First-principles data

## Cu4Al3 (R3)
DFT (PBEsol) results
average DOS within approximately ±0.4 eV of the Fermi level: 0.287 states/eV per atom
isotropic shear modulus μ (Hill approximation): 48.53 GPa
isotropic Young's modulus in the Voigt–Reuss–Hill (VRH) scheme: 129.6 GPa
c11: 200.3 GPa
c12: 99.64 GPa
c13: 83.70 GPa

## hexagonal GaInO3 (P6_3/mmc, No. 194), Gd-on-In substitution (Gd(In)), 1-in-6 replacement
HSE06 hybrid DFT results
calculated largest energy gap near the Fermi level: 3.401 eV
calculated HOMO-LUMO gap: 3.401 eV
net spin magnetisation per cell: 7 Bohr magnetons
maximum spin magnetic moment on a single atom: 6.929 Bohr magnetons
experiment: undoped GaInO3 (β-Ga2O3 type, C2/m): band gap = 3.3 eV (approximate)

## CoIr2Ru (P4/mmm, No. 123), (110) surface plane, 3.8 Å thick film
HISS results
average DOS within approximately ±0.2 eV of the Fermi level: 0.612 states/eV per atom
spin polarization ratio near the Fermi energy: -0.12 %
maximum spin magnetic moment on a single atom: 2.134 Bohr magnetons

## nickel carbide (Ni3C) (P6_322, No. 182), (11-20) surface plane, 11.3 Å thick film
DFT (PBEsol) results
average DOS within approximately ±0.2 eV of the Fermi level: 0.710 states/eV per atom

## Ni5AgTe8 (I-4m2, No. 119), neutral Ni-site vacancy (V(Ni)) (6-fold site), 28-site supercell
optB86b-vdW results
average DOS within approximately ±0.4 eV of the Fermi level: 0.672 states/eV per atom

## Rh6Ni5Pt3 (Amm2)
r2SCAN meta-GGA results
net magnetization: 0.68 μB per atom

## Pb7F12Cl2 (P-6, No. 174), neutral F-site vacancy (V(F)) (7-fold site), 42-site supercell
DFT (PBEsol) results
net spin magnetisation per cell: 1 Bohr magnetons
maximum spin magnetic moment on a single atom: 0.100 Bohr magnetons

## AgCuAl3 (I4mm), (110) surface, 7.9 Å film
HSE06 hybrid DFT results
work function Φ: 4.38 eV

## PuBi (Fm-3m), (110) surface, 6.7 Å film
DFT (PBEsol) results
remark: not the ground state
work function Φ: 3.61 eV

## Ti4AlC3 (P63/mmc), Ni substituting for Al, 16.7% Ni
HSE12 results
average DOS within approximately ±0.4 eV of the Fermi level: 0.213 states/eV per atom

## PdCa2H4 (I4/mmm, No. 139)
vdW-DF-cx results
remark: doubtful: it includes the strain energy of another functional's geometry
ΔE_f: -0.68 eV per atom

## PtHfSr2O6 (C2/m, No. 12), neutral Pt-on-Sr antisite defect (Pt(Sr)), 30-site supercell, all Δμ = 0 relative to the elemental phases
SevenNet-0 (machine-learned potential) results
E_form: 7.38 eV

## W2NbGe2Si4 (I4mm, No. 107)
DFT (PBEsol) results
ΔE_f: -0.37 eV per atom

## CdAuKS2 (P2/c, No. 13)
r2SCAN+rVV10 results
hole effective mass (harmonic mean over directions): 0.909 m_0

## beta-BiI (C2/m)
r2SCAN+D3(BJ) results
a-axis length: 14.91 Å
cell parameter along the b axis: 4.368 Å
c: 10.69 Å
experiment: a = 14.251, b = 4.43, c = 19.976 Å (single crystal, 300 K, single-crystal X-ray diffraction, on the paper's own axes)

## GaSc5N6 (Pmmm, No. 47), C-on-N substitution (C(N)) (site 2 of 4), 1-in-24 replacement
HSE06 hybrid DFT results
remark: doubtful
calculated largest energy gap near the Fermi level: 1.045 eV
net spin magnetisation per cell: 0.000 Bohr magnetons
maximum spin magnetic moment on a single atom: 0.000 Bohr magnetons

## MnZr4 (I4/m, No. 87), (110) surface plane, 11.0 Å thick film
DFT (PBEsol) results
work function Φ: 3.73 eV

## Cu2In2TeSeS2 (P1)
B3LYP+SOC results
remark: doubtful: the k-mesh, or the interpolation on it, may be too coarse
mixing energy relative to CuInSeS and CuInTeS in the P1 structure: 3.568 meV atom⁻¹

## SnMn4O8 (C2/m, No. 12)
PBEsol+U results
remark: not the ground state
maximum spin magnetic moment on a single atom: 3.901 Bohr magnetons

## La6GeAs3S2 (P-1, No. 2), neutral interstitial Ge (Ge(i)), 36-site supercell
r2SCAN meta-GGA results
maximum host-atom displacement: 0.494 Å

## In2AgPSe2 (I-4m2, No. 119)
DFT (PBEsol) results
c44: 23.34 GPa
Hill-averaged Poisson ratio: 0.357
longitudinal wave speed c_L in a polycrystal: 3.878 km/s
polycrystalline shear wave velocity: 1.831 km/s
Θ_D (elastic): 205.3 K

## Mg4Ag3Sn (R-3m), neutral Mg-on-Sn antisite, 32-atom cell
r2SCAN+D3(BJ) results
average DOS within approximately ±0.4 eV of the Fermi level: 0.267 states/eV per atom

## Ba2MgAu6Al (R-3m), (10-10) surface, 7.9 Å film
DFT (PBEsol) results
work function Φ: 3.80 eV

## CoSc2Si2 (C2/m, No. 12), neutral Sc-site vacancy (V(Sc)) (6-fold site), 30-site supercell
HSE06 hybrid DFT results
average DOS within approximately ±0.4 eV of the Fermi level: 0.403 states/eV per atom